Simulation summary

[r2SCAN] CaPbO3 [Pnma]: ΔEf = -1.9 eV atom⁻¹
[r2SCAN] hafnium palladium germanide (Hf3Pd4Ge) [Im-3m, cubic]: ΔEf = -0.4 eV atom⁻¹
[r2SCAN] BaSn2AsN [P1, triclinic]: ΔEf = -0.5 eV atom⁻¹
[r2SCAN] YBi2SbO7 [Amm2, orthorhombic], NSP calculation: ΔEf = -2.0 eV atom⁻¹
[r2SCAN] magnesium niobium nitride (Mg2NbN3) [Ccc2, orthorhombic]: ΔEf = -1.0 eV atom⁻¹
[r2SCAN] In3O4 [P1]: ΔEf = -1.6 eV atom⁻¹
[r²SCAN+U+rVV10] PrCu3ScTc3O12 [P2/c, monoclinic]: ΔEf = -2.0 eV atom⁻¹
[r²SCAN+rVV10] tantalum bismuth oxide (Ta2Bi2O) [P21, monoclinic]: ΔEf = -0.8 eV atom⁻¹
[r²SCAN+rVV10] MgZrAs2Se6 [P-3m1, trigonal]: ΔEf = -0.8 eV atom⁻¹
[r2SCAN] Mn-Pd compound Mn3Pd [P4/mmm, tetragonal]: ΔEf = -0.3 eV atom⁻¹
[r2SCAN] V4Si [R-3c]: ΔEf = -0.4 eV atom⁻¹
[r2SCAN] AlPO4 [Imm2, orthorhombic]: ΔEf = -2.7 eV atom⁻¹; vs experiment: AlPO4 (phase not stated): formation enthalpy -1733 kJ/mol (298 K)
[r2SCAN] rubidium thallium gallium sulfide (Rb2TlGaS4) [I-42m, tetragonal]: ΔEf = -1.0 eV atom⁻¹
[r2SCAN] palladium ruthenium molybdenum oxide (PdRuMoO6) [Pc, monoclinic]: ΔEf = -1.4 eV atom⁻¹
[r²SCAN+rVV10] nickel gallium phosphide (Ni3GaP3) [Amm2, orthorhombic]: ΔEf = -0.4 eV atom⁻¹
[r²SCANh] bixbyite Ti2O3 [Ia-3, cubic]: ΔEf = -3.2 eV atom⁻¹; vs experiment: Ti2O3 (R-3c): formation enthalpy -1521 kJ/mol (298 K, Kubaschewski thermochemical tables)